Calculated properties

Q: What does DFT-r2SCAN give for LaAg5S4 in C2/m?
A: The calculated band gap is 0.53 eV.

Task: estimate the DFT-HSE06 result for tetragonal Au-Sn-Bi compound AuSnBi in I4mm (at the lattice parameters of AgSnBi) (remark: doubtful).
Answer: density of states within about 0.2 eV of the Fermi level 0.382 states/eV per atom and mean Fermi velocity 9.381 10⁵ m/s

Task: estimate the WC result for orthorhombic SnCdAg$_2$SSe$_3$ in Amm2.
Answer: density of states within about 0.4 eV of the Fermi level 0.316 states/eV per atom

Q: What does DFT-HSE06 give for scheelite-type ZrSiO$_4$?
A: The volume is 9.8 Å³/atom.
Experimentally, it has a volume of 9.81 Å³/atom (diffraction).